1. trigonal Mg3Cd3SeTe5 in P3m1, No. 156: PET-OMat-S (machine-learned potential) volume 34.2 Å³ per atom
2. tetragonal CaSrZr2O6 in P4/mmm, No. 123: MACE-MPA-0 (machine-learned potential) volume 14.6 Å³ per atom
3. GaN in P63/mmc: PET-OMAD-S (machine-learned potential) volume 9.6 Å³ per atom; vs measured: GaN (P63mc): volume = 11.52 Å³/atom (diffraction)
4. tetragonal Pb2TiSnO6 in P4mm, No. 99, (001) plane strained biaxially by -1%: GGA-PBEsol volume 13.0 Å³ per atom
5. orthorhombic InGa2P2As in Imm2, No. 44: GFN1-xTB (tight binding) volume 23.7 Å³ per atom
6. tetragonal CaPbZr2O6 in P4/mmm, No. 123: GGA-PBEsol volume 14.0 Å³ per atom
7. simple cubic As: r²SCAN volume 19.8 Å³ per atom; vs measured: As (R-3m): volume = 21.33 Å³/atom (78 K, diffraction)
8. BaSrTi2O6 in Fm-3m, +0.75% biaxial strain in the (001) plane: MACE-MPA-0 (machine-learned potential) volume 12.8 Å³ per atom